Calculated properties

RbSb4O6Cl (P6/mmm, #191); r²SCAN, of the electrons alone, at long wavelengths; birefringence δ 0.289; optical refractive index 1.888
tantalum carbosulfide (P6_3/mmc, #194); r²SCAN+rVV10; net magnetization 0.00 μB/atom
thallium aluminum selenide TlAlSe2 (I4/mcm, #140); r²SCAN+rVV10, averaged at 300 K; mean hole effective mass m_h* 0.572 m₀
TlSe (Pm-3m); r2SCAN meta-GGA; volume per atom 25.8 Å³ per atom; vs experiment: TlSe (I4/mcm): volume = 28.02 Å³/atom (diffraction)
magnesium mercury fluoride Mg4Hg3F12 (R3, #146); r²SCAN+rVV10; net magnetization 0.00 μB/atom
platinum aluminum silicide Pt3Al5Si (P4/nmm, #129); r²SCAN, from the optical spectrum; free-carrier plasma frequency ω_p 6.58 eV
lithium cadmium phosphide LiCd4P3 (R3m, #160), temperature: 300; PET-OMAD, anharmonic (SCPH), static frequency at 300 K (on a structure that the potential relaxed and DFT didn't); lowest static optical phonon frequency at Γ (SCPH, ML potential, 300 K) 36 cm^-1
zirconium titanium nitride ZrTiN (Cmmm, #65); r2SCAN meta-GGA; theoretical density 5.98 g cm⁻³; energy relative to the most stable decomposition products 34 meV per atom; cohesion energy 6.44 eV/atom; total density of states (TDOS) at E_F 0.49 per eV per atom